Crystal  Symmetry  System  Method  Remark  Result  measured
AuAl(010) slab  Pnma  5.3 Å film  MGGAC  -  density of states within about 0.2 eV of the Fermi level 0.278 states/eV per atom  -
SrMgZn$_{2}$  R$\bar{3}$m  -  MACE-MPA-0 (machine-learned potential)  -  energy of formation -0.2 eV per atom  -
Sr$_{2}$P  R$\bar{3}$m  -  PBEsol  -  volume 41 Å³ per atom  -
Au$_{4}$Si(110) slab  I$\bar{4}$2m  8.0 Å film  HSEsol  -  density of states within about 0.2 eV of the Fermi level 0.092 states/eV per atom  -
GeS2O8  C2/m  -  DD-r2SCANH  -  theoretical widest gap near the Fermi level 8.405 eV; theoretical gap between filled and empty levels 8.405 eV  -
MgPd$_{2}$Ga  Fm$\bar{3}$m  Al atom occupying a Mg lattice site, 1 in 8  SevenNet-0 (machine-learned potential)  -  substitution energy -0.3 eV  -
SnPtS$_{2}$Te$_{2}$  Imm2  P atom occupying a Te lattice site (next to 2 Pt and 1 Sn), 1 in 8  optB88-vdW  -  density of states within about 0.4 eV of the Fermi level 0.212 states/eV per atom  -
Ca4Mg5Sc  P4/mmm  (110) surface, 5.4 Å film  r²SCAN  -  surface energy 0.7 J/m²  -
SrFe$_{2}$O$_{6}$  P$\bar{3}$1m  -  PBEsol  not the ground state  elastic constant C44 43.47 GPa; largest spin moment on one atom 2.238 μB; Poisson's ratio (Hill average) 0.320; longitudinal speed of sound in a polycrystal 6.280 km/s; transverse speed of sound in a polycrystal 3.234 km/s; elastic Debye temperature 467.4 K  -
stannite-type Cu$_{2}$HgSnSe$_{4}$  -  vanadium atom occupying a Sn lattice site, 1 in 5  r²SCAN  -  substitution energy -0.6 eV  -
Pd$_{4}$Si(101) slab  P4/nbm  9.1 Å film  MS-B86bl  -  density of states within about 0.2 eV of the Fermi level 0.432 states/eV per atom  -
Rb$_{2}$TaSCl$_{5}$  I4mm  neutral vacancy on the Ta sublattice, 36-atom cell  r2SCAN+rVV10  -  net spin moment of the cell 1 μB; largest spin moment on one atom 0.414 μB  -
ordered HgS$_{0.5}$Se$_{0.5}$  I$\bar{4}$2d  As atom occupying a Se lattice site, 1 in 10  PBEsol+D3  doubtful: it includes the strain energy of another functional's geometry  substitution energy 1.1 eV  -
Rb$_{2}$PdF$_{2}$Cl$_{2}$  Pmm2  neutral Cl interstitial, 28-atom cell  r²SCAN  -  largest shift of a host atom 0.175 Å  -
Ta4FeRh  -  (101) film, about 8 Å thick, with Co for the outermost Fe  PBEsol  -  work function 4.4 eV  -
TaNi$_{5}$(110) slab  C2/m  12.8 Å film  r²SCAN  -  mean distance to the nearest neighbour 2.457 Å; distance between the film's outermost nuclei 11.58 Å; shortest distance between two atoms 2.390 Å  -
V$_{3}$S$_{4}$  P6$_{3}$/m  I atom occupying a S lattice site (4-fold site), 1 in 16  LDA  -  density of states within about 0.4 eV of the Fermi level 0.572 states/eV per atom  -
Ba2Sb2As3P  P1  -  r²SCAN  -  density 5.393 g/cm³; mean distance to the nearest neighbour 2.674 Å; lattice constant a 6.267 Å; lattice constant b 6.525 Å; lattice constant c 6.529 Å; mean distance from As to its 2 nearest neighbours 2.536 Å  -
ordered Hf$_{0.75}$Ti$_{0.25}$Ir$_{3}$  P4/mmm  neutral vacancy on the Ir sublattice (site 1 of 5), 32-atom cell  r²SCAN  -  density of states within about 0.4 eV of the Fermi level 0.740 states/eV per atom  -
Ta$_{2}$WMo$_{8}$  C2/m  -  PET-OMat-S (machine-learned potential)  -  lowest optical phonon at the zone centre (negative if imaginary) 99.56 cm⁻¹  -
rock-salt GaTe  -  -  PBEsol  -  volume 24 Å³ per atom  GaTe (C2/m): volume = 29.94 Å³/atom (diffraction)
ZrTaSi(001) slab  I4/mmm  14.6 Å film  r²SCAN  doubtful  density of states within about 0.2 eV of the Fermi level 0.537 states/eV per atom  -
Ir$_{3}$Rh$_{5}$(110) slab  P4/mmm  3.8 Å film  HISS  -  theoretical band gap 0.0 eV  -
CsHgFCl$_{2}$  P2$_{1}$/m  -  sX-LDA  -  theoretical band gap 3.7 eV  -
Al$_{4}$TiGeO$_{10}$  Amm2  neutral vacancy on the Al sublattice (site 2 of 2), 48-atom cell  DD-r2SCANH  -  theoretical widest gap near the Fermi level 3.872 eV; theoretical gap between filled and empty levels 3.872 eV; net spin moment of the cell 3 μB; largest spin moment on one atom 0.798 μB  -
TaV$_{2}$Ru  F$\bar{4}$3m  neutral vacancy on the vanadium sublattice (next to 4 Ta and 4 V), 32-atom cell  r²SCAN  -  density of states within about 0.4 eV of the Fermi level 0.772 states/eV per atom  -
MgPd$_{2}$In  P4/mmm  -  HSE12s  -  density of states within about 0.4 eV of the Fermi level 0.266 states/eV per atom  -
Nb$_{3}$Al$_{2}$C(001) slab  P4$_{1}$32  7.1 Å film  HISS  -  work function 4.0 eV  -
LiNbRhIn  F-43m  -  HSE06  -  theoretical band gap 1.1 eV  -
Hf2Pt2InBi  I-42d  neutral Bi-on-Hf antisite, 24-atom cell  r²SCAN  -  theoretical widest gap near the Fermi level 0.780 eV; theoretical gap between filled and empty levels 0.000 eV  -
Cs2NaYCl6  Fm-3m  neutral H interstitial, 30-atom cell  TASK  -  net spin moment of the cell 1 μB; largest spin moment on one atom 0.280 μB  -
Mg4ZnIn5  P-1  (100) surface, 10.1 Å film  rev-vdW-DF2  doubtful: it includes the strain energy of another functional's geometry  surface energy 0.6 J/m²  -